DFT results

We ran PBE0@PBE on monoclinic GeSiN2O [No. 4] (biaxially strained by +1% in the (100) plane) and found that its theoretical bandgap energy is 5.8 eV.

When tavorite LiHFePO5 (ferromagnetic order) is calculated with r²SCAN0, the theoretical bandgap energy is 4.7 eV.

When CuAu-ordered Ga0.5Al0.5N [No. 115] is calculated with GLLB-SC, the theoretical bandgap energy is 4.6 eV.

We ran r2SCAN meta-GGA on tetragonal ordered Ge0.75Sn0.25Te [No. 123] and found that its theoretical bandgap energy is 0.0 eV.

We ran DFT-LDA on cubic LaAlO3 [Pm-3m] (+1.5% biaxial strain in the (001) plane) and found that its theoretical bandgap energy is 3.2 eV. Measurements on unstrained LaAlO3 (amorphous) find a band gap of 5.6 eV.

We ran HSE06@PBE on trigonal PbMgSe2 [No. 156] and found that its theoretical bandgap energy is 1.5 eV.

When orthorhombic ThZnSe3 [No. 63] is calculated with HSE06 hybrid DFT, the theoretical bandgap energy is 1.6 eV.

When orthorhombic RuB2 (ruthenium diboride) [No. 59] (uniaxial strain ε = +2% along [001]) is calculated with r2SCAN meta-GGA, the theoretical bandgap energy is 0.0 eV. When unstrained RuB2 (Pmmn) is measured, the band gap is 0 eV (a metal, no gap).

When trigonal Ce2TiO6 [No. 164] is calculated with HSE06 hybrid DFT, the theoretical bandgap energy is 2.5 eV.

When tetragonal AgO4I [No. 121] (biaxially strained by +2% in the (001) plane) is calculated with DFT-LDA, the theoretical bandgap energy is 0.2 eV. Experimentally, unstrained AgO4I (I41/a) has a band gap of 1.69 eV (direct).

When rhombohedral CrAl3O6 [No. 146] (at p = 1.5 GPa) is calculated with GGA-PBE, the theoretical bandgap energy is 2.3 eV.

When Nb2WVO8 [C2/m] is calculated with revPBE (remark: not the ground state), the theoretical bandgap energy is 0.0 eV.

When LaFeSi [P4/nmm] (+1% uniaxial strain along [110]) is calculated with revPBE, the theoretical bandgap energy is 0.0 eV.

When orthorhombic ordered Ge0.25Si0.75O2 [No. 65] (under +2.25% shear between [010] and [001]) is calculated with HSE06@PBE, the theoretical bandgap energy is 5.9 eV.

When H2CdO2 [P-3m1] is calculated with PBE+D3(BJ), the theoretical bandgap energy is 1.7 eV. Measurements on H2CdO2 (P-3m1) find a band gap of 4.45 eV (nanostructure, 40 nm, optical absorption).

When trigonal SnZnO2 [No. 156] is calculated with GGA-PBE (remark: doubtful: the gap is so narrow that the bands may be crossed or inverted), the theoretical bandgap energy is 0.1 eV.

When alpha-SnO [P4/nmm] (+3.6% biaxial strain in the (001) plane) is calculated with PBE+D3(BJ), the theoretical bandgap energy is 0.5 eV. Experimentally, unstrained SnO (P4/nmm) has a band gap of 0.7 eV (indirect, approximate).

When trigonal ordered Ge0.5Si0.5C [No. 156] is calculated with PBE+D3(BJ), the theoretical bandgap energy is 1.6 eV.

When ZnTe [F-43m] (+0.8% uniaxial strain along [001]) is calculated with GGA-PBE, the theoretical bandgap energy is 1.0 eV. When unstrained ZnTe (F-43m) is measured, the band gap is 2.26 eV.

When a sheet of MoSSe is calculated with HSE06@PBE, the theoretical bandgap energy is 2.3 eV.

When tetragonal ordered Mg0.75Zn0.25O [No. 123] is calculated with WC, the theoretical bandgap energy is 2.6 eV.

When Ge2Au2Te5 [P-3m1] (on the lattice of Ge2Ga2Te5) is calculated with r2SCAN meta-GGA, the theoretical bandgap energy is 0.0 eV.

We ran PW91 on tetragonal LaAgBiSb [No. 129] and found that its theoretical bandgap energy is 0.0 eV.

When 4H-germanium [No. 194] (biaxially strained by +1% in the (0001) plane) is calculated with HSE06 hybrid DFT (remark: doubtful: the step to a band edge, which was taken from another method's bands, may not hold here), the theoretical bandgap energy is 0.2 eV.